gray antimony (Sb), at p = 1.5 GPa | DFT-PBE | volume per atom: 30.5 A^3/atom [experimental value: Sb (R-3m) at ambient pressure: volume 30.21 Å³/atom (299 K, diffraction)]
NiAgCu2 (P4/mmm) | DFT-PBEsol | volume per atom: 12.4 A^3/atom
rock-salt PbTe (Fm-3m) | DFT-PBEsol | volume per atom: 33.4 A^3/atom [experimental value: volume 33.36 Å³/atom (120 K, diffraction)]
ordered Sc₀.₅In₀.₅N (P4̄m2, tetragonal) | MACE-MPA-0 (machine-learned potential) | volume per atom: 15.4 A^3/atom
YRh₂ (Fd3̄m, cubic) | DFT (LDA) | volume per atom: 16.8 A^3/atom [experimental value: volume 17.49 Å³/atom (diffraction)]
diamond (carbon), ε_biax = -2% in the (001) plane | DFT-PBEsol | volume per atom: 5.4 A^3/atom [experimental value: unstrained C (Fd-3m): volume 5.67 Å³/atom (313 K, diffraction)]
ordered In₀.₅Ga₀.₅N (R3m, rhombohedral) | DFT (LDA) | volume per atom: 13.2 A^3/atom
hcp metallic lithium (P6₃/mmc, hexagonal) | PW91 | volume per atom: 20.3 A^3/atom [experimental value: volume 21.34 Å³/atom (78 K, diffraction)]
rock salt lithium chloride | WC | volume per atom: 16.4 A^3/atom [experimental value: volume 17.00 Å³/atom (diffraction)]
Pt₂Al₃ (P3̄m1, trigonal), at p = 10 GPa | DFT-PBEsol | volume per atom: 15.0 A^3/atom
D022 TaAl3 (I4/mmm) | DFT-PBE | volume per atom: 15.9 A^3/atom [experimental value: volume 15.75 Å³/atom (293 K, diffraction)]
rock-salt YAs (Fm-3m) | AM05 | volume per atom: 23.8 A^3/atom [experimental value: volume 24.21 Å³/atom (diffraction)]
HfNbC₂ (R3̄m, rhombohedral) | DFT (r2SCAN) | volume per atom: 11.8 A^3/atom
RbAuTe (P6₃/mmc, hexagonal) | PET-OMAD-S (machine-learned potential) | volume per atom: 33.0 A^3/atom [experimental value: volume 32.81 Å³/atom (diffraction)]
B2 IrGa | DFT-PBEsol | volume per atom: 13.8 A^3/atom [experimental value: volume 13.55 Å³/atom (diffraction)]
cubic zinc(II) sulfide | PET-OMAD-S (machine-learned potential) | volume per atom: 19.2 A^3/atom [experimental value: volume 19.09 Å³/atom (diffraction)]
GaAl₂AsP₂ (P3m1, trigonal) | PET-OMat-S+D3(BJ) (machine-learned potential) | volume per atom: 21.1 A^3/atom
Mo₂AlN (P6₃/mmc, hexagonal) | DFT-PBEsol | volume per atom: 12.6 A^3/atom
D022 NbGa₃ | DFT (LDA) | volume per atom: 15.1 A^3/atom [experimental value: volume 15.69 Å³/atom (diffraction)]
wurtzite magnesium telluride | DFT (LDA) | volume per atom: 32.9 A^3/atom [experimental value: volume 33.00 Å³/atom (diffraction)]
tetragonal perovskite lead titanium oxide | DFT-PBEsol | volume per atom: 12.7 A^3/atom [experimental value: volume 12.68 Å³/atom (298 K, diffraction)]
cadmium(II) telluride, ε_biax = +1.5% in the (001) plane | DFT-PBEsol | volume per atom: 34.7 A^3/atom [experimental value: unstrained CdTe (F-43m): volume 34.01 Å³/atom (diffraction)]
MgNiAs (F4̄3m, cubic) | PET-OMAD-S (machine-learned potential) | volume per atom: 15.7 A^3/atom
NaNCO (R3m, rhombohedral), ε_biax = +1% in the (0001) plane | PET-MAD-S 1.6 (machine-learned potential) | volume per atom: 14.1 A^3/atom [experimental value: unstrained NaNCO (R3m): volume 13.93 Å³/atom (diffraction)]